Computed values

PBEsol gives arsenic substituting for oxygen (site 2 of 3) in orthorhombic tridymite (SiO2) [C2221] (dopant: As, 4.17%) a mean distance from the doped site to its 2 nearest neighbours of 2.333 Å and a change in volume per atom of 3.386 %.
PBEsol predicts that a thin film exposing the (101) face of CuO (~10 Å thick, outermost O replaced by Se) has a work function of 4.81 eV.
PBEsol gives a neutral cadmium interstitial in ordered CdS0.5Se0.5 [R-3m] (supercell size: 28 atoms, reference: pure elements) a formation energy of 1.51 eV.
PBE gives SnGe2Se2Te [P3m1] an elastic constant C33 of 34.93 GPa, an elastic constant C44 of 23.50 GPa, a Poisson's ratio (Hill average) of 0.235, a longitudinal speed of sound in a polycrystal of 3.295 km/s, a transverse speed of sound in a polycrystal of 1.939 km/s and an elastic Debye temperature of 214.4 K.
PBEsol predicts that a (111) slab of cubic Mg2Sn (3.9 Å thin film) has a mean distance to the nearest neighbour of 2.860 Å, a distance between the film's outermost nuclei of 1.552 Å and a shortest distance between two atoms of 2.860 Å.
r²SCAN predicts that Br substituting for O (next to 2 Ta) in TaNbO5 [Pm] (1 in 20) (remark: doubtful: it includes the strain energy of another functional's geometry) has a substitution energy of 4.41 eV.
RPBE predicts that a (11-20) slab of RbAsF6 [R-3] (3.9 Å thin film) has an ionization potential of 9.03 eV.
PBE predicts that a (100) slab of Ti3Pt3Ge2Si [I-4m2] (4.2 Å thin film) has a surface energy of 1.62 J/m2.
LDA gives MgZn5S3Te3 [Pm] a calculated widest gap near the Fermi level of 0.808 eV and a calculated gap between filled and empty levels of 0.808 eV.
As measured, YVO4 (I41/amd) has a static permittivity of 11.03 (polycrystal, microwave TE01δ resonator). PBE gives scheelite-type YVO4 [I41/a] a static dielectric constant of 17.5.
r²SCAN predicts that a (100) slab of ZrMoIr2Si2 [Pmn21] (5.7 Å thin film) has a density of states within about 0.2 eV of the Fermi level of 0.658 states/eV per atom.
AM05 predicts that Ga4Al4N4As3P [R3m] has a density of states within about 0.4 eV of the Fermi level of 0.130 states/eV per atom.
PBEsol+D3(BJ) gives a thin film exposing the (110) face of KCl (~9 Å thick, outermost K replaced by Cs) a calculated smallest direct gap of 4.026 eV.
PBE predicts that Nb4Zn2AgAl6Si3 [Pmm2] has a volume of 15.8 Å³/atom.
PBEsol predicts that sulfur substituting for bromine in AgNaBr2 [R-3m] (1 in every 14 substituted) has a lattice constant a of 4.113 Å, a lattice constant c of 19.65 Å, a mean distance from the doped site to its 6 nearest neighbours of 2.699 Å and a change in volume per atom of -1.575 %.
SCAN gives a (110) film of InAs (about 11 Å thick) an ionization potential of 5.03 eV.
In the lab, TiCu (P4/nmm) shows a volume of 14.22 Å³/atom (diffraction). PET-OMAD-S (machine-learned potential) gives γ-TiCu [P4/nmm] a volume of 13.8 Å³/atom.
PBE predicts that InAlS3 [R3c] has a volume of 19.9 Å³/atom.
r²SCAN gives a neutral vacant lead site in beta-LiPb (32 atoms per supercell) a density of states within about 0.4 eV of the Fermi level of 0.339 states/eV per atom.
In experiments on LaAlO3 (rhombohedral perovskite, R-3c), the band gap is 5.5 eV (single crystal, 300 K, VUV optical absorption). HSEsol predicts that LaAlO3 [Imma] has a calculated widest gap near the Fermi level of 5.077 eV and a calculated gap between filled and empty levels of 5.077 eV.
PBE+D3(BJ) predicts that TaNbS2Te2 [P-6m2] has a lattice constant a of 3.448 Å and a lattice constant c of 12.31 Å.
optB88-vdW gives a (10-10) slab of wurtzite AlP (13.4 Å thin film) (remark: doubtful: it includes the strain energy of another functional's geometry) a surface energy of 1.01 J/m2.
PET-OMat-S (machine-learned potential) gives Zn3Cd2S4Te [Imm2] a shear modulus (Hill average) of 22.29 GPa, a Young's modulus (Hill average) of 59.00 GPa, a highest zone-centre vibration of the computed cell of 290.7 cm⁻¹ and an energy of mixing from Zn5S4Te and Cd5S4Te in the I-4m2 structure of 13.90 meV/atom.
SevenNet-l3i5 (machine-learned potential) gives a neutral vacant tungsten site (next to 3 C and 3 N) in NbW2C2N [P3m1] (supercell size: 24 atoms, reference: pure elements) a formation energy of 2.81 eV.
PET-MAD-S 1.6 (machine-learned potential) predicts that K6Au2Si5Ge3 [Pm] has a volume of 29.5 Å³/atom.
WC predicts that Si4Ge3C [P-43m] (remark: doubtful: it includes the strain energy of another functional's geometry) has an energy of mixing from SiGe and SiC in the F-43m structure of 258.9 meV/atom.
PBE predicts that ordered W0.5Mo0.5Si2 [Cmme] has a formation energy of -0.41 eV/atom.
HSE06@PBE gives the (100) surface of GeSiO4 [Pmn21] (4.2 Å film) an ionization potential of 8.58 eV.
r²SCAN gives HfGeSnSiO8 [I-4m2] (remark: doubtful: the cell and its end members may not have kept one structure) an energy of mixing from HfGeSi2O8 and HfGeSn2O8 in the I-4m2 structure of -67.69 meV/atom.
revPBE gives a (111) slab of VPt3 [Pm-3m] (6.7 Å thin film) a magnetic moment of 0.24 μB/atom.
PBE+D3(BJ) predicts that a (11-20) slab of Cd2AsCl [R3m] (8.8 Å thin film) has a calculated smallest direct gap of 0.926 eV.
PET-MAD-S 1.6 (machine-learned potential) predicts that a (11-20) slab of ordered Hg0.5Zn0.5Te [P3m1] (8.9 Å thin film) has a surface energy of 0.20 J/m2.